Simulation summary

[DFT-PBEsol] epsilon-SnAg3, +3% (010) biaxial strain: cell volume per atom = 18.8 Å^3/atom [measured: unstrained SnAg3 (Pmmn): volume 18.49 Å³/atom (diffraction)]
[PBE+D3(BJ)] monoclinic W3VSe6Te2 (Pm, no. 6): cell volume per atom = 20.8 Å^3/atom
[SevenNet-l3i5 (machine-learned potential)] orthorhombic Ga2YKSb2 (Pmm2, no. 25) (remark: doubtful: it relaxed to a cell whose proportions differ from the given one's by over 8%; without LO-TO splitting): highest optical phonon frequency at Γ = 189 cm⁻¹
[Tersoff (force field)] monoclinic ordered Ge0.125Si0.875 (Pm, no. 6) (remark: without LO-TO splitting): highest optical phonon frequency at Γ = 530 cm⁻¹
[PBE+D3] cubic Ag2O (Pn-3m): minimum optical phonon frequency ω_min at the Γ point (imaginary modes negative) = 35.42 cm⁻¹
[AM05] rhombohedral LiHNb2O6 (R3, no. 146): directionally averaged hole effective mass (harmonic mean) = 1.797 m0
[DFT-PBE] rhombohedral VScC2 (R-3m, no. 166), +1.5% (0001) biaxial strain: cell volume per atom = 10.7 Å^3/atom
[DFT-PBE] MnZnOTe (P3m1), +1% biaxial strain in the (0001) plane: net spin moment = 1.25 μ_B/atom
[HSE06@PBE] trigonal ordered AlSe0.75S0.25 (P3m1, no. 156), constrained to the Ga4Se3S lattice: calculated direct gap Eg,dir = 2.817 eV
[PBE+D3(BJ)] 2H-tungsten(IV) selenide (P63/mmc, no. 194), -3% (0001) biaxial strain: static k value = 13.5 [measured: unstrained WSe2 (P63/mmc): static permittivity 9 (along c)]
[DFT-PBEsol] FeCo3 (Pm-3m): Debye temperature derived from elastic moduli = 495.8 K
[DFT (LDA)] L12 Pt3Sc (Pm-3m, no. 221): density of states N(E) averaged over approximately EF ± 0.2 eV = 0.653 states/eV per atom, isotropic shear modulus μ (Hill approximation) = 113.9 GPa, aggregate Young's modulus Y (VRH) = 296.2 GPa, elastic stiffness coefficient c11 = 354.7 GPa, elastic stiffness coefficient c12 = 193.6 GPa, elastic stiffness coefficient c44 = 143.6 GPa
[DFT-PBEsol] CaCu5-type Cu5La (P6/mmm, no. 191) (remark: doubtful): volumetric mass density = 8.290 g cm⁻³
[PBE+U] hexagonal Zn3Eu2Sr2Si5 (P-6m2, no. 187): maximum spin magnetic moment on a single atom = 6.730 μ_B
[DFT-PBE] hexagonal titanium(IV) oxide (P6222, no. 180): minimum optical phonon frequency ω_min at the Γ point (imaginary modes negative) = 16.67 cm⁻¹
[DFT-PBEsol] cubic BiAu2 (Fd-3m, no. 227): cell volume per atom = 21.1 Å^3/atom [measured: volume 20.87 Å³/atom (diffraction)]
[DFT-PBE] NiAg2Al5 (Pmm2), -2.4% biaxial strain in the (001) plane: calculated band gap Eg = 0.00 eV
[r2SCAN+rVV10] monoclinic zirconium chloride (P2/c, no. 13), -1% [100] uniaxial strain (remark: doubtful): directionally averaged hole effective mass (harmonic mean) = 1.853 m0
[MS2] monoclinic Sb2RuAlO6 (C2/m, no. 12), at a pressure of 12 GPa: calculated band gap Eg = 0.00 eV
[DFT-PBEsol] ordered Bi2Se0.5Te2.5, nanosheet: CBM depth below vacuum = 4.58 eV
[DFT-PBE] Mn2Ni4HgGe (R-3m): cell volume per atom = 13.1 Å^3/atom
[DFT-HSE06] rhombohedral ordered ZnS0.5Te0.5 (R3m, no. 160), +2.25% [0001] uniaxial strain, lateral dimensions fixed: calculated band gap Eg = 1.12 eV [measured: unstrained ZnS0.5Te0.5 (alloy): band gap 2.36 eV]
[DFT-PBE] ThCr2Si2-type Ni2KSe2 (I4/mmm, no. 139): cell volume per atom = 20.6 Å^3/atom [measured: volume 20.49 Å³/atom (300 K, diffraction)]
[revPBE] tetragonal Pd2EuGe2 (P4/nmm, no. 129), +1.5% (110) biaxial strain (remark: doubtful): density of states N(E) averaged over approximately EF ± 0.2 eV = 0.534 states/eV per atom, spin polarisation near the Fermi level = 2.01 %
[DFT-PBEsol] trigonal Al3Ag2Co (P3m1, no. 156), FM spin arrangement: enthalpy of formation = 0.00 eV per atom
[PBE+SOC] hexagonal Bi2Tl (P6/mmm, no. 191): density of states N(E) averaged over approximately EF ± 0.2 eV = 0.517 states/eV per atom, avg. Fermi velocity vF = 8.632 10⁵ m/s
[PET-OMat-S (machine-learned potential)] hexagonal cadmium(II) selenide, +0.75% [11-20]/[1-100] shear strain (remark: without LO-TO splitting): highest optical phonon frequency at Γ = 174 cm⁻¹
[DFT (LDA)] orthorhombic ZrCoH3 (Cmcm, no. 63), AFM, alternating (001) planes: density of states N(E) averaged over approximately EF ± 0.2 eV = 0.504 states/eV per atom, maximum spin magnetic moment on a single atom = 0.000 μ_B
[PW91] triclinic GeSiN2O (P1, no. 1), P1 site ordering, fraction of unlike pairs = 52% (remark: doubtful: it includes the strain energy of another functional's geometry): enthalpy of formation = -1.01 eV per atom
[PET-OMat-S (machine-learned potential)] YPtCu4 (F-43m): bulk modulus B = 126 GPa
[DFT-PBEsol] rhombohedral WHf4Si5 (R-3m, no. 166): density of states N(E) averaged over approximately EF ± 0.2 eV = 0.291 states/eV per atom
[DFT-PBEsol] trigonal AlCoPd2 (P3m1, no. 156), at a pressure of 2.5 GPa: unit-cell edge length a = 2.742 Å, lattice parameter c = 8.149 Å, volumetric mass density = 9.347 g cm⁻³, average nearest-neighbor distance = 2.490 Å, ⟨d⟩ from the Pd site to its 12 NNs = 2.709 Å